formula & symmetry & case & measured & functional & remark & result \\
\hline
La2CuAl6Si4 & R-3m, No. 166 & (10-11)-oriented surface, film thickness 3.6 Å & - & WC & - & work function 3.92 eV \\
Co2Si (dicobalt silicide) & Pnma, No. 62 & substitutional Fe impurity at the Si site (FeSi), x_Fe = 25% & - & PBEsol+DMFT & - & largest long-lived d-shell local moment in the paramagnetic state 2.146 μ_B; largest instantaneous d-electron local moment 2.509 μ_B \\
NbPtS2Se2 & Pm, No. 6 & nanosheet, 1L & - & r²SCAN+D3(BJ) & doubtful & work function 5.15 eV \\
NbNiSi2 & P4/nmm, No. 129 & - & - & DFT-r2SCAN & - & DOS within ~0.2 eV of EF 0.403 states/eV per atom; spin polarisation of the electronic states near the Fermi level -24.31 %; maximum site-projected spin moment 0.403 μ_B \\
KSeO4F & P-1 & - & - & SevenNet-l3i5 (machine-learned potential) & - & cell volume per atom 16.8 Å3/atom \\
SnGe4C & I-4m2, No. 119 & substitutional P impurity at the Ge site (PGe) (next to 2 Ge and 2 Sn), 1 in every 20 substituted & - & DFT-r2SCAN & - & lattice parameter a 3.850 angstrom; unit-cell parameter c 16.61 angstrom; ⟨dNN⟩ (dopant site, 4-fold coordination) 2.459 angstrom; ΔV_atom/V_atom -0.485 % \\
CdZn5SeTe5 & Cm & neutral Te vacancy (site 2 of 5), 36-atom cell, from the pure elements & - & WC & doubtful: it includes the strain energy of another functional's geometry & formation energy 2.85 eV \\
CsRbBr2F2 & Cmcm, No. 63 & - & - & PET-MAD-S 1.6 (machine-learned potential) & - & GH 8.32 GPa; E_VRH 22.08 GPa; maximum phonon frequency at Γ (simulation cell) 292.0 cm⁻¹; formation energy referenced to the I4/mmm phases of RbBrF and CsBrF 8.742 meV per atom; Poisson's ratio from the Hill-averaged bulk and shear moduli 0.326; vL (polycrystal) 2.853 km/s \\
AlSiCN & P3m1, No. 156 & (11-20)-oriented surface, film thickness 9.3 Å & - & DFT-PBEsol & - & IP 5.32 eV \\
TaSe2H & R3m, No. 160 & - & - & rev-vdW-DF2 & without LO-TO splitting & highest optical phonon frequency at Γ 1274 cm⁻¹ \\
CaLaAsSe & R3m, No. 160 & neutral Se monovacancy (VSe), calculated in a cell of 28 atoms & - & DFT-HSE06 & doubtful: the moment doesn't fit the electron count, so bands are partly filled on this k-mesh & theoretical largest gap near EF 0.584 eV; theoretical gap between the highest occupied and lowest unoccupied levels 0.000 eV; net μ_spin per cell 1.25 μ_B; maximum site-projected spin moment 0.038 μ_B \\
Ti2Al & I4/mmm, No. 139 & substitutional Cd impurity at the Al site (CdAl), 1 in every 9 substituted & - & DFT-HSE06 & - & energy of substitution 1.00 eV \\
Y5AuSe4 & I4/m, No. 87 & - & - & DFT-r2SCAN & - & heat of formation -1.85 eV atom⁻¹ \\
L12 AgCu3 & - & - & - & EAM (force field) & - & vL (polycrystal) 4.753 km/s; isotropic aggregate VS 2.289 km/s; Debye temperature from elastic constants 323.6 K \\
PbSnO3 (lead metastannate) & R-3, No. 148 & (11-20)-oriented surface, film thickness 10.9 Å & bulk PbSnO3 (Fd-3m): band gap = 2.8 eV (powder, UV-vis diffuse reflectance) & r²SCAN+rVV10 & - & theoretical direct band gap 3.072 eV \\
Ni2CuIn2 & - & (11-20)-cut slab, ~8 Å thick, indexed on the ordered crystal's axes, outermost In replaced by Al & - & HISS & doubtful & DOS within ~0.2 eV of EF 0.373 states/eV per atom \\
Ag5CuAl4 & Pm, No. 6 & neutral Ag monovacancy (VAg) (site 5 of 5), calculated in a cell of 40 atoms & - & BEEF-vdW & - & DOS within ~0.4 eV of EF 0.258 states/eV per atom \\
Mg4AlSn & P4/mmm, No. 123 & - & - & OFR2 & - & DOS within ~0.4 eV of EF 0.343 states/eV per atom \\
Sr3Cr2O8 & C2, No. 5 & (1 0 0)-oriented surface, film thickness 8.6 Å & - & DFT-r2SCAN & - & mean nearest-neighbour distance 1.872 angstrom; extent of the slab's atomic coordinates along the surface normal 9.639 angstrom; shortest interatomic distance 1.602 angstrom \\
Na2TcI6 & R-3 & sheet, 1 layer & - & DFT-r2SCAN & - & work function 5.93 eV \\
SrSnO3 & C2221 & neutral O interstitial, 40-atom cell & undoped SrSnO3 (Pnma): band gap = 4.1 eV & DFT-HSE06 & - & theoretical largest gap near EF 3.455 eV; theoretical gap between the highest occupied and lowest unoccupied levels 3.455 eV \\
Au3Cu2 & - & (001)-cut slab, thickness ≈ 13 Å, indexed as {111} in the underlying tetragonal cell, Zn substituted for the outermost Au & - & DFT-PBEsol & - & theoretical energy gap 0.00 eV \\
RbNbS3 & Cmc21, No. 36 & (0 1 0)-oriented surface, film thickness 18.2 Å & - & optB88-vdW & doubtful & work function 4.43 eV \\
IrBiSe & P21/c & (001) surface, 9.5 Å film & - & DFT-r2SCAN & - & γ_surf 0.70 J/m² \\
Rb2BaCd2Se2S2 & Cm, No. 8 & - & - & AK13 & doubtful & hole effective mass (harmonic mean over directions) 1.787 mₑ \\
La4Pt & I4/m & - & - & DFT-HSE06 & - & DOS within ~0.4 eV of EF 1.057 states/eV per atom \\
Y2OS2 & P21/c, No. 14 & (0 0 1)-oriented surface, film thickness 6.7 Å & - & DFT (LDA) & doubtful: it includes the strain energy of another functional's geometry & γ_surf 1.04 J/m² \\
TiNi3Al4 & I4/mmm, No. 139 & (1 0 0)-oriented surface, film thickness 7.7 Å & - & HSEsol & doubtful: it includes the strain energy of another functional's geometry & γ_surf 1.95 J/m² \\
Ti2AlN MAX phase & - & substitutional As impurity at the Al site (AsAl), 1 in every 8 substituted & - & DFT-PBEsol & - & DOS within ~0.4 eV of EF 0.436 states/eV per atom \\
pyrochlore Y2V2O7 & - & substitutional Ru impurity at the vanadium site (Ru_V), 1 in every 8 substituted & - & DFT-r2SCAN & - & lattice parameter a 10.02 angstrom; ⟨dNN⟩ (dopant site, 6-fold coordination) 1.990 angstrom; ΔV_atom/V_atom 0.616 % \\
ScCoH3 & Cmcm, No. 63 & - & - & DFT-PBEsol & - & heat of formation -0.56 eV atom⁻¹ \\
A15 V3Au & Pm-3n & - & - & HSE03 & - & DOS within ~0.4 eV of EF 0.957 states/eV per atom \\